Calculated properties

formula & symmetry & theory & remark & formation energy [eV per atom] & expt. \\
\hline
monoclinic ZnAg$_{2}$GeSe$_{2}$Te$_{2}$ & No. 5 & SevenNet-0 (machine-learned potential) & - & -0.3 & - \\
monoclinic SnZn$_{2}$Se$_{2}$S$_{2}$ & No. 5 & HSE & - & -0.7 & - \\
LaCuOTe & P4/nmm & HSE & - & -2.1 & - \\
cubic ordered Ge$_{0.125}$Si$_{0.875}$C & No. 216 & PET-OMAD-S (machine-learned potential) & - & -0.2 & - \\
EuNiGe3 & I4mm & r²SCAN & - & -0.5 & - \\
trigonal magnesium antimonate & No. 162 & GGA-PBEsol & doubtful: two programs disagree under PBEsol & -1.8 & MgSb2O6 (P42/mnm): formation enthalpy -1.996 eV per atom (at 298 K, from the Gibbs energy and entropy) \\
tetragonal ordered Ta$_{0.5}$Nb$_{0.5}$Au & No. 123 & r²SCAN & - & -0.1 & - \\
rhombohedral ordered In$_{0.75}$Al$_{0.25}$As & No. 160 & r²SCAN & - & -0.4 & - \\
tetragonal Co$_{2}$ZrSi$_{2}$ & No. 139 & r²SCAN & - & -0.8 & - \\
CrPdFe4 & F-43m & r²SCAN & - & 0.2 & - \\
scheelite-type yttrium orthovanadate & - & RPA@r2SCAN & - & -3.2 & - \\
monoclinic NbTa$_{2}$Mg$_{3}$N$_{6}$ & No. 12 & r2SCAN+SOC & - & -1.3 & - \\